Crystal & Space group & System & Functional & Remark & Electron affinity [eV] & lab value \\
\hline
Sb2Te3 & - & Si_Sb center in a sheet, 5.56% Si substitution & DFT-HSE06 & - & 4.92 & - \\
InTe & No. 187 & ultrathin sheet, 2 ML & DFT-PBEsol & - & 4.15 & - \\
B8 MgTe & - & (10-10) slab, 18.3 Å thick & DFT-PBE & - & 4.50 & - \\
InN & - & (110) film, about 8 Å thick, with Sc for the outermost In & DFT-PBEsol & - & 3.60 & - \\
Ga8Se5TeS2 & - & ultrathin sheet & HSE06@PBE & doubtful & 3.39 & - \\
BaCl2 & - & (10-10) film, about 14 Å thick, with F for the outermost Cl & DFT-PBEsol & - & 2.05 & - \\
γ-CuI & F-43m & (110) surface, 10.6 Å film & r2SCAN+D3(BJ) & - & 2.76 & CuI (F-43m): electron affinity = 3 eV \\
Ti2N2O & No. 36 & (010) slab, 6.1 Å thick & DFT-PBE & - & 2.76 & - \\
B4N3P & No. 166 & ultrathin sheet, 3 ML & HSE06@PBE & doubtful & 2.66 & - \\
CsGaS2-mC16 & C2/c & (001) surface, 11.1 Å film & DFT-PBE & - & 2.59 & - \\
Hf2SSe3 & No. 164 & ultrathin sheet, 1L nanosheet & PBE+D3(BJ) & - & 5.04 & - \\
AlCaAs & No. 156 & (11-20) slab, 5.9 Å thick & DFT-PBEsol & - & 3.63 & - \\
Al2CTe & No. 160 & (11-20) slab, 5.5 Å thick & HSE06@PBE & - & 3.92 & - \\
In2MgSe4 & No. 166 & ultrathin sheet, 2 ML & PBE+D3(BJ) & - & 4.71 & - \\
ZnSiN2 & P3m1 & (11-20) surface, 7.6 Å film & DFT-PBEsol & - & 4.13 & - \\
zinc-blende CdS & - & (110) slab, 6.3 Å thick & rSCAN & - & 4.12 & CdS (P63mc): electron affinity = 4.8 eV (single crystal, photoemission) \\
W2SeTe3 & No. 12 & ultrathin sheet, 1L nanosheet & DFT (LDA) & doubtful & 4.08 & - \\
Sn2HfSSe5 & - & ultrathin sheet & DFT-PBE & doubtful & 5.42 & - \\
GaIn4P5 & No. 160 & (11-20) slab, 4.1 Å thick & r2SCAN+D3(BJ)-ATM & - & 3.56 & - \\
InSb & - & (110) film, about 9 Å thick & PBE+D3 & - & 3.86 & - \\
YB6 & No. 221 & (111) slab, 4.7 Å thick & DFT-PBEsol & - & 4.76 & - \\
A-type Sc2O3 & - & (0001) slab, 11.1 Å thick & DFT-PBEsol & - & 3.15 & - \\
Bi2Se3 & No. 62 & (010) slab, 6.2 Å thick & HSE06@PBE & - & 3.61 & - \\
alpha-MoO3 & No. 62 & ultrathin sheet, 2 ML & DFT (LDA) & - & 7.14 & MoO3 (Pnma): electron affinity = 6.4 eV \\